Simulation summary

In experiments on CrO2 (P42/mnm), a = 4.419, c = 2.912 Å (quoted from Porta et al.) and the density is 4.9 g/cm³. Within r²SCAN, rutile CrO<sub>2</sub> (space group P4<sub>2</sub>/mnm) is found to have an a of 4.418 Å, a c-axis length of 2.919 Å, a crystallographic density D<sub>x</sub> of 4.896 g/cm3, an average nearest-neighbor distance of 1.892 Å and a minimum interatomic distance of 1.892 Å.
Within PET-OMat-S (machine-learned potential), orthorhombic MgRh<sub>2</sub>Si (space group Cmcm) is found to have a formation energy per atom of -0.7 eV atom⁻¹.
Within HSE06, a (100) slab of tetragonal NbW<sub>2</sub>Mo<sub>4</sub> (space group I4mm) (6.3 Å film) (remark: doubtful: the cells may differ in a second way, such as a distortion that only some of them made, so their differences needn't come from the stated change) is found to have a density of states N(E) averaged over approximately E<sub>F</sub> ± 0.2 eV of 0.699 states/eV per atom.
The (001) surface of PtBiS (space group P213) (9.4 Å film) was studied in MS-B86bl, where its work function φ equals 4.4 eV.
Fe<sub>Ni</sub> in hexagonal Y<sub>2</sub>NiGe<sub>3</sub> (space group P6/mmm) (1 in 4) was studied in LDA (remark: doubtful), where its net spin magnetic moment per cell equals 1.288 μ_B.
Within GGA-PBEsol, a (110) slab of orthorhombic GdRhSi (space group Pnma) (7.3 Å film) is found to have a theoretical bandgap energy of 0.0 eV.
Within AM05, the (11-20) surface of NaCuBrI (space group P3m1) (10.8 Å film) is found to have a theoretical smallest valence-to-conduction band gap at the same k-point of 2.265 eV.
Within HSEsol, a neutral Ga-on-In antisite in InGaS2 (space group P63mc) (32-atom cell) is found to have a theoretical largest eigenvalue gap in the neighborhood of the Fermi level of 1.915 eV and a theoretical highest occupied to lowest unoccupied eigenvalue gap of 1.915 eV.
The (100) surface of IrPt (space group P4/nmm) (8.2 Å film) was studied in r2SCAN+SOC, where its work function φ equals 5.2 eV.
Nb6CuAs2 (space group P-62m) was studied in MS-PBEl, where its cell volume per atom equals 17 Å³ per atom.
orthorhombic NbW<sub>4</sub>Mo (space group Amm2) was studied in HSE06, where its density of states N(E) averaged over approximately E<sub>F</sub> ± 0.2 eV equals 0.334 states/eV per atom.
A (11-20) slab of trigonal CsMnInCl<sub>6</sub> (space group P312) (13.1 Å film) was studied in vdW-DF2, where its total magnetic moment per atom equals 0.6 μB per atom.
tetragonal Hf<sub>2</sub>PdGe<sub>2</sub> (space group P4/mbm) was studied in r²SCAN, where its formation energy per atom equals -0.7 eV atom⁻¹.
Within HSE06, a Zn substitutional on B in BaB2VO6 (space group R-3) (1 of 8 replaced) (remark: doubtful: it includes the strain energy of another functional's geometry) is found to have a substitutional energy of 5.0 eV.
The (11-20) surface of HgZn2S2Se (space group R3m) (9.8 Å film) was studied in r²SCAN, where its γ<sub>surf</sub> equals 0.2 J/m².
The (100) surface of SrRuNiSi2 (space group I-4m2) (8.0 Å film) was studied in r²SCAN, where its work function φ equals 3.9 eV.